Computed values

Formula	Space group	System	experiment	Method	Remark	Result
NiPtGeSi	Pmn21	-	-	SevenNet-0 (machine-learned potential)	-	lowest q = 0 optical phonon frequency ν$_{opt}$ (minus sign if imaginary) 52.31 cm^-1
MgZnSe2	R-3m	-	-	PET-MAD-S 1.6 (machine-learned potential)	-	lowest q = 0 optical phonon frequency ν$_{opt}$ (minus sign if imaginary) 64.37 cm^-1
WSSe	P$\bar{6}$m2	-	-	PBE+D3(BJ)	-	lowest q = 0 optical phonon frequency ν$_{opt}$ (minus sign if imaginary) 28.83 cm^-1
InSbO$_{2}$S$_{2}$	Cmmm	-	-	PET-MAD-S 1.6 (machine-learned potential)	-	lowest q = 0 optical phonon frequency ν$_{opt}$ (minus sign if imaginary) 84.17 cm^-1
NiFeMn$_{2}$	P4/mmm	-	-	SevenNet-l3i5 (machine-learned potential)	doubtful: it relaxed to a cell whose proportions differ from the given one's by over 8%	lowest q = 0 optical phonon frequency ν$_{opt}$ (minus sign if imaginary) 105.2 cm^-1
W2PtNi	Pmmm	-	-	EAM (force field)	-	lowest q = 0 optical phonon frequency ν$_{opt}$ (minus sign if imaginary) 32.85 cm^-1
GaAlSbBi	P3m1	-0.75% biaxial strain in the (0001) plane	-	GGA-PBE	-	lowest q = 0 optical phonon frequency ν$_{opt}$ (minus sign if imaginary) 31.91 cm^-1
NiSi$_{2}$	Fm$\bar{3}$m	uniaxially strained by -3% along [001]	-	revPBE	-	lowest q = 0 optical phonon frequency ν$_{opt}$ (minus sign if imaginary) 298.8 cm^-1
Fe$_{2}$Mn	P$\bar{3}$m1	-	-	GGA-PBE	-	lowest q = 0 optical phonon frequency ν$_{opt}$ (minus sign if imaginary) 150.3 cm^-1
InGaPSb	R3m	+1.5% biaxial strain in the (0001) plane	-	MACE-MPA-0 (machine-learned potential)	-	lowest q = 0 optical phonon frequency ν$_{opt}$ (minus sign if imaginary) 48.20 cm^-1
AgO	P4$_{2}$/mmc	+1.6% (001) biaxial strain, out-of-plane dimension fixed	-	r²SCAN	-	lowest q = 0 optical phonon frequency ν$_{opt}$ (minus sign if imaginary) 118.5 cm^-1
K2HgO2	I4/mmm	-1% uniaxial strain along [110]	-	GGA-PBEsol	-	lowest q = 0 optical phonon frequency ν$_{opt}$ (minus sign if imaginary) 81.28 cm^-1; mean high-frequency relative permittivity 3.176; static refractive index n(0) averaged over directions 1.782
GaBePt$_{2}$	Fm$\bar{3}$m	-	-	SevenNet-0 (machine-learned potential)	-	lowest q = 0 optical phonon frequency ν$_{opt}$ (minus sign if imaginary) -155.7 cm^-1
SnZrBa$_{2}$O$_{6}$	P4/mmm	+2.4% (001) biaxial strain, out-of-plane dimension fixed	-	GGA-PBEsol	-	lowest q = 0 optical phonon frequency ν$_{opt}$ (minus sign if imaginary) 69.25 cm^-1; mean high-frequency relative permittivity 4.846; static refractive index n(0) averaged over directions 2.201; Δn (n$_{e}$ − n$_{o}$) 0.009
TaGaCa$_{2}$O$_{6}$	I4/m	at the lattice parameters of Sr$_{2}$GaTaO$_{6}$	-	GGA-PBEsol	-	lowest q = 0 optical phonon frequency ν$_{opt}$ (minus sign if imaginary) -127.6 cm^-1; mean high-frequency relative permittivity 4.613; static refractive index n(0) averaged over directions 2.148; Δn (n$_{e}$ − n$_{o}$) 0.028
TiMgSe$_{3}$	P4mm	-	-	SevenNet-l3i5+D3(BJ) (machine-learned potential)	-	lowest q = 0 optical phonon frequency ν$_{opt}$ (minus sign if imaginary) -47.63 cm^-1
ordered AlP$_{0.25}$As$_{0.75}$	Cm	-	-	PET-MAD-S 1.6 (machine-learned potential)	-	lowest q = 0 optical phonon frequency ν$_{opt}$ (minus sign if imaginary) 78.51 cm^-1
MoRe$_{3}$O$_{12}$	Cmmm	-	-	PET-OMat-S (machine-learned potential)	-	lowest q = 0 optical phonon frequency ν$_{opt}$ (minus sign if imaginary) 32.17 cm^-1
HAlO2	Cmc21	+1.6% biaxial strain in the (010) plane	unstrained HAlO2 (Cmc21): refractive index = 1.652 (at 589 nm, middle principal value, optical mineralogy)	PBE+D3(BJ)	-	lowest q = 0 optical phonon frequency ν$_{opt}$ (minus sign if imaginary) 226.9 cm^-1; mean high-frequency relative permittivity 2.920; static refractive index n(0) averaged over directions 1.709
AlAgSSe	R3m	(0001) plane strained biaxially by -1.5%	-	PET-OMAD-S+D3(BJ) (machine-learned potential)	-	lowest q = 0 optical phonon frequency ν$_{opt}$ (minus sign if imaginary) 38.49 cm^-1
Zn$_{3}$CdSTe$_{3}$	Pm	-	-	Stillinger-Weber (force field)	-	lowest q = 0 optical phonon frequency ν$_{opt}$ (minus sign if imaginary) 56.04 cm^-1
ordered Si$_{0.5}$Ge$_{0.25}$Sn$_{0.25}$	P3m1	-2.25% strain along the [1$\bar{1}$00] axis, no transverse cell relaxation	-	PET-OMAD-S (machine-learned potential)	-	lowest q = 0 optical phonon frequency ν$_{opt}$ (minus sign if imaginary) 45.23 cm^-1
ScKO$_{2}$	R$\bar{3}$m	-	-	GGA-PBEsol	-	lowest q = 0 optical phonon frequency ν$_{opt}$ (minus sign if imaginary) 127.0 cm^-1
ZnO	P6$_{4}$22	-	-	PET-MAD-S 1.6 (machine-learned potential)	-	lowest q = 0 optical phonon frequency ν$_{opt}$ (minus sign if imaginary) -26.89 cm^-1
Cd2SeTe	P3m1	-	-	Stillinger-Weber (force field)	-	lowest q = 0 optical phonon frequency ν$_{opt}$ (minus sign if imaginary) 62.57 cm^-1
Hg5S4Te	I-4m2	-	-	PET-OMat-S (machine-learned potential)	-	lowest q = 0 optical phonon frequency ν$_{opt}$ (minus sign if imaginary) 13.47 cm^-1
PbOs	P2$_{1}$3	-	-	PET-MAD-S 1.6 (machine-learned potential)	-	lowest q = 0 optical phonon frequency ν$_{opt}$ (minus sign if imaginary) 54.65 cm^-1
ordered PbS$_{0.5}$Se$_{0.5}$	R$\bar{3}$m	shear strain of +3% between the [1$\bar{1}$00] and [0001] directions	-	RPBE	-	lowest q = 0 optical phonon frequency ν$_{opt}$ (minus sign if imaginary) 25.15 cm^-1
rutile MgF$_{2}$	P4$_{2}$/mnm	-	-	SevenNet-0 (machine-learned potential)	-	lowest q = 0 optical phonon frequency ν$_{opt}$ (minus sign if imaginary) 99.53 cm^-1
SbAs	R3m	shear strain of +4.5% between the [11$\bar{2}$0] and [0001] directions	-	LDA	-	lowest q = 0 optical phonon frequency ν$_{opt}$ (minus sign if imaginary) 111.9 cm^-1
Pd2Co2SeSTe2	P3m1	-	-	PET-OMat-S (machine-learned potential)	-	lowest q = 0 optical phonon frequency ν$_{opt}$ (minus sign if imaginary) -32.11 cm^-1
SnCoAg$_{2}$	P4/nmm	-	-	PET-OMat-S (machine-learned potential)	-	lowest q = 0 optical phonon frequency ν$_{opt}$ (minus sign if imaginary) 58.31 cm^-1